DFT results

compound  symmetry  system  theory  remark  result  measured
OsSbTe  P2_1/c  (100) facet, film 12.1 angstroms in thickness  DFT (PBEsol)  -  ionization potential 4.8 eV  -
MnCu4In  P6_3mc  (10-10) facet, film 4.2 angstroms in thickness  DFT (r2SCAN)  -  work function 4.2 eV  -
Ta5Mo  Cmmm  (010) facet, film 6.9 angstroms in thickness  DFT (PBEsol)  -  work function 4.9 eV  -
BaIrZnIn  R3m  neutral vacant Ba site, pure-element reservoirs, 32-atom supercell  MACE-MPA-0 (machine-learned potential)  -  formation energy 2.1 eV  -
Cd4S3Te  P-4m2  neutral S vacancy (site 1 of 2), 32-atom cell  HISS  -  computed widest gap near the Fermi level 1.750 eV; computed gap between filled and empty levels 1.750 eV  -
In3Al3P4As2  P3m1  neutral vacant In site (site 1 of 3), pure-element reservoirs, 36-atom supercell  DFT (LDA)  doubtful: it includes the strain energy of another functional's geometry  formation energy 4.3 eV  -
Hf4NbZn5  P4/mmm  -  DFT (r2SCAN)  doubtful  density of states within about 0.2 eV of the Fermi level 0.429 states/eV per atom  -
Lu4AlGa3C4  Cm  -  DFT (r2SCAN)  doubtful: two programs disagree under PBEsol  mean distance from Ga to its 2 nearest neighbours 2.094 Å  -
La3Cu  Pnma  K substituting for La (15-fold site), 1 in 24  hybrid DFT (HSE06)  -  density of states within about 0.4 eV of the Fermi level 0.988 states/eV per atom  -
RhPd3Te6  R3  neutral vacant Te site (site 1 of 2), pure-element reservoirs, 30-atom supercell  TM  doubtful: it includes the strain energy of another functional's geometry  formation energy 1.7 eV  -
GdPdSb  -  (10-10) film, film thickness ~8 Å  PBEsol+U+SOC  -  magnetic moment 2.3 μB/atom  -
ScZrRu2  Fm-3m  (110) facet, film 9.0 angstroms in thickness  r²SCAN-L  -  work function 4.1 eV  -
Ti3Nb3Al10  Cmmm  Zr-on-Nb substitution (next to 12 Al), site fraction 1/6  hybrid DFT (HSE06)  -  substitution energy -0.4 eV  -
NbNi5  F-43m  Mo-on-Nb substitution, site fraction 1/4  SevenNet-l3i5 (machine-learned potential)  -  substitution energy 1.4 eV  -
MnNiF6  R-3  (11-20) surface, 4.9 Å film  PBEsol+DMFT  -  largest lasting moment of a d shell in the paramagnet 2.968 μB; largest instantaneous moment of a d shell 3.066 μB  -
Ca2Zn2SiGe  P-6m2  (11-20) facet, film 8.4 angstroms in thickness  DFT (r2SCAN)  -  computed smallest direct gap 0.448 eV  -
TaNbMo2  Cmm2  (010) facet, film 9.2 angstroms in thickness  DFT (LDA)  doubtful: it includes the strain energy of another functional's geometry  surface energy 2.8 J/m2  -
MgP2  Cmce  Pb-on-P substitution (3-fold site), site fraction 1/48  DFT (r2SCAN)  -  substitution energy 2.2 eV  -
Co2ZnGe  P4/mmm  (110) facet, film 4.0 angstroms in thickness  HISS  doubtful  work function 4.5 eV  -
alpha-GeSe  Pnma  -  DD-PBE0  -  computed widest gap near the Fermi level 1.212 eV; computed gap between filled and empty levels 1.212 eV  band gap = 1.2 eV (optical)
ScMnGe  P4/nmm  (001) facet, film 13.4 angstroms in thickness  DFT (r2SCAN)  doubtful  work function 2.9 eV  -
Mg4PdAu2  R-3m  (0001) facet, film 14.6 angstroms in thickness  SOGGA  -  surface energy 0.9 J/m2  -
WMoS3Se  P2/m  -  HSE06+D3  -  computed band gap 1.4 eV  -
NbCo2Al3  P4/mmm  neutral Nb-on-Al antisite (8-fold site), 24-atom supercell  DFT (PBEsol)  -  density of states within about 0.4 eV of the Fermi level 0.559 states/eV per atom  -